Computed values

1. Al₅Sb₃As₂ (space group Cm), under biaxial strain of +2.25% in the (001) plane: HSE lattice constant a 14.30 Å, lattice constant b 4.320 Å, lattice constant c 10.34 Å, density 3.946 g/cm³, mean distance to the nearest neighbour 2.568 Å, shortest distance from Al to its first shell of neighbours 2.481 Å
2. intermetallic Ta₇Pt (space group I4/mmm): r²SCAN lowest optical phonon at the zone centre (negative if imaginary) 101.2 cm⁻¹
3. K2AlF6 (space group P-3m1): SevenNet-l3i5 (machine-learned potential) bulk modulus 27 GPa
4. Bi₂GeO₅ (space group Cmc2₁): r²SCAN static dielectric constant 32.6
5. intermetallic LaCu₄Zn₂ (space group I4/mmm): GGA-PBEsol lowest optical phonon at the zone centre (negative if imaginary) 101.2 cm⁻¹, resistivity from phonons at 300 K (in the basal plane) 18.75 μΩ cm, resistivity from phonons at 300 K (along c) 14.47 μΩ cm, electron-phonon coupling constant λ 0.369, electrons' mean free path at 300 K 7.551 nm
6. Pb3Sn3S4Se2 (space group P3m1), +2% uniaxial strain along [0001], other dimensions held: r²SCAN energy relative to the unstrained cell 1.601 meV/atom, uniaxial stress, positive in tension 0.805 GPa
7. VRh (space group Cmmm), +1.5% biaxial strain in the (100) plane: SevenNet-0 (machine-learned potential) volume 13.9 Å³ per atom [lab value: unstrained VRh (P4/mmm): volume = 13.58 Å³/atom (diffraction)]
8. intermetallic AgZrZnSn (space group Pmmm): GGA-PBEsol resistivity at 300 K 15.3 μΩ cm
9. intermetallic RuRh₂ (space group I4/mmm): PET-MAD-S 1.6 (machine-learned potential) volume 13.6 Å³ per atom
10. CdHgBi₂As₂ (cadmium mercury bismuth arsenide) (space group Pm): HSE density of states within about 0.2 eV of the Fermi level 0.265 states/eV per atom
11. intermetallic CoPd₅ (space group P6̄2m): PET-OMat-S (machine-learned potential) shear modulus (Hill average) 43.93 GPa, Young's modulus (Hill average) 120.5 GPa, elastic constant C11 225.9 GPa, elastic constant C12 136.2 GPa, elastic constant C13 107.6 GPa, elastic constant C33 254.4 GPa
12. Mg₆Ga₃Si₂Ge (space group C2), under biaxial strain of -0.8% in the (001) plane: HSE volume 19.3 Å³ per atom
13. CdZn3S4 (space group P-4m2), on the lattice of CdZn3Se4: HSE12+SOC computed smallest direct gap 2.591 eV [lab value: Cd0.25Zn0.75S (alloy, P63mc): band gap = 3.2 eV (film, optical absorption)]
14. Li2AcAlTeSe2S (space group P1): GGA-PBEsol formation energy -1.34 eV per atom
15. antimonselite (Sb₂Se₃), -3% biaxial strain parallel to (010), zero out-of-plane strain: HSE06+D3 (remark: doubtful) energy relative to the unstrained cell 8.388 meV/atom
16. BaCuAl2 (space group R-3m), on the lattice of BaPtAl2: HSE computed band gap 0.00 eV
17. L12 FePd₃ (space group Pm3̄m): r2SCAN+rVV10 (remark: doubtful) mean Fermi velocity 3.625 10⁵ m/s
18. SrYInSnO₆ (space group R3): GGA-PBEsol shear modulus (Hill average) 54.97 GPa, Young's modulus (Hill average) 145.5 GPa, elastic constant C11 236.2 GPa, elastic constant C12 118.4 GPa, elastic constant C13 92.35 GPa
19. W4Te5Se3 (space group Cm): r2SCAN+rVV10 volume 23.9 Å³ per atom
20. intermetallic TiNiAl (space group P6₃/mmc): r2SCAN+rVV10 density of states within about 0.2 eV of the Fermi level 0.746 states/eV per atom
21. NaCuAl2O4 (space group R-3m), 2 + 2 superlattice: r²SCAN volume 9.3 Å³ per atom
22. CsRbTlInTe₂ (space group Pm): r²SCAN mean electronic relative permittivity 6.326, long-wavelength refractive index (mean over directions) 2.515
23. C₂ZnN₂S₂ (space group P2₁/c): OFR2 mean electron effective mass 0.99 electron masses
24. Ru₂IrSi₃ (ruthenium iridium silicide) (space group P4/mmm): HSE computed band gap 0.00 eV
25. Sr₂HgO₃ (strontium mercury oxide) (space group I4/mmm): GGA-PBEsol (remark: without LO-TO splitting) highest zone-center phonon frequency 469 cm⁻¹
26. Ag₃Al₂GaSe₆ (silver aluminum gallium selenide) (space group P31m): HSE computed band gap 1.41 eV
27. AgCd₂GaSe₄ (silver cadmium gallium selenide) (space group I4̄): r²SCAN (remark: doubtful) mean electronic relative permittivity 7.291, long-wavelength refractive index (mean over directions) 2.700
28. intermetallic Ti₃Nb₂Zn (space group Cmmm): GGA-PBEsol density of states within about 0.2 eV of the Fermi level 1.290 states/eV per atom, shear modulus (Hill average) 38.21 GPa, Young's modulus (Hill average) 104.6 GPa, Drude plasma energy (mean over directions) 4.490 eV, resistivity times mean free path, ρλ (mean over directions) 8.311 10⁻¹⁶ Ω m², Poisson's ratio (Hill average) 0.369
29. intermetallic Zn₂In₃ (space group P3̄m1): LDA density of states within about 0.2 eV of the Fermi level 0.382 states/eV per atom
30. intermetallic Y₃MoRu₄ (space group P4/mmm): r²SCAN density 8.736 g/cm³, mean distance to the nearest neighbour 2.811 Å, lattice constant a 3.283 Å, lattice constant c 13.53 Å, mean distance from the Mo site to its 8 nearest neighbours 2.713 Å
31. L12 PtCu₃, +2% [110] uniaxial strain: MEAM (force field) energy relative to the unstrained cell 1.925 meV/atom, uniaxial stress, positive in tension 2.321 GPa
32. LiLaTe₂ (lithium lanthanum telluride) (space group R3̄m): GGA-PBEsol formation energy -1.34 eV per atom